Calculated properties

ordered Mg0.2Zn0.8Sc (P4/mmm) by DFT (PBEsol) → formation enthalpy -0.3 eV atom⁻¹
ZnTi6As2 (P-62m) by DFT (PBEsol) → formation enthalpy -0.6 eV atom⁻¹
Ta2SnTe6 (C2/m) by r²SCAN+rVV10 → formation enthalpy -0.3 eV atom⁻¹
SnPd8 (I4/mmm) by vdW-DF-C09 → formation enthalpy -0.2 eV atom⁻¹
ordered Mg0.25Zn0.75Se0.5Te0.25S0.25 (Cm) by r²SCAN-L → formation enthalpy -0.9 eV atom⁻¹
InAg2Au6 (C2/m) by OFR2 (remark: doubtful: it includes the strain energy of another functional's geometry) → formation enthalpy -0.1 eV atom⁻¹
Nb3Ti3Ge2Si (P-62m) by DFT-LDA (remark: doubtful: it includes the strain energy of another functional's geometry) → formation enthalpy -0.7 eV atom⁻¹
Pb2V3Ti3O (P1) by r2SCAN meta-GGA → formation enthalpy -0.6 eV atom⁻¹
ordered Sn0.75Ge0.25S1.5Se0.25Te0.25 (Cm) by DFT-LDA (remark: doubtful: it includes the strain energy of another functional's geometry) → formation enthalpy -0.5 eV atom⁻¹
PtCaSi (Pnma) by r²SCAN-L (remark: doubtful: it includes the strain energy of another functional's geometry) → formation enthalpy -0.9 eV atom⁻¹
ordered AgZnAl0.75Ga0.25Te3 (P1) by HSE06 hybrid DFT → formation enthalpy -0.5 eV atom⁻¹
ordered Zr0.5Ti0.5Te0.25SeS0.75 (Pm) by MACE-MPA-0 (machine-learned potential) (remark: doubtful: it includes the strain energy of another functional's geometry) → formation enthalpy -1.2 eV atom⁻¹
AuNiMn6Ta4 (P-3m1) by r2SCAN meta-GGA (remark: doubtful: a missing or small moment may come from starting with too little spin, or none) → formation enthalpy 0.0 eV atom⁻¹
Zn3Al3As2PS3 (Cm) by PET-OMat-S (machine-learned potential) → formation enthalpy -0.7 eV atom⁻¹
AlCdAsSe (R3m) by HSE06 hybrid DFT → formation enthalpy -0.7 eV atom⁻¹
TiVGe (Pnma) by DFT (PBEsol) → formation enthalpy -0.6 eV atom⁻¹
Ni15Fe4Mn (P4/mmm) by r²SCAN+rVV10 (remark: doubtful: it includes the strain energy of another functional's geometry) → formation enthalpy -0.2 eV atom⁻¹
SnV3Se8 (P-3m1) by MACE-MPA-0 (machine-learned potential) (remark: doubtful: it includes the strain energy of another functional's geometry) → formation enthalpy -0.5 eV atom⁻¹
TaNb3S8 (Imm2) by PET-OMat-S (machine-learned potential) (remark: doubtful: it includes the strain energy of another functional's geometry) → formation enthalpy -1.0 eV atom⁻¹
ScCuAgAl3 (P63/mmc) by PET-OMAD-S (machine-learned potential) → formation enthalpy -0.3 eV atom⁻¹
As2S3 (C2/m) by DFT-LDA (remark: doubtful: it includes the strain energy of another functional's geometry) → formation enthalpy -0.2 eV atom⁻¹ [experimental value: As2S3 (P21/c): formation enthalpy -92 kJ/mol, or -0.19 eV per atom (with the value derived for the crystal, at 298 K, by fluorine combustion calorimetry)]
Nb2WMo8 (C2/m) by MACE-MPA-0 (machine-learned potential) → formation enthalpy -0.1 eV atom⁻¹
MgBrAt (C2/m) by r²SCAN+D3(BJ) → formation enthalpy -1.6 eV atom⁻¹
ThCr2Si2-type Co2SrSi2 by mBEEF (remark: doubtful: it includes the strain energy of another functional's geometry) → formation enthalpy -0.4 eV atom⁻¹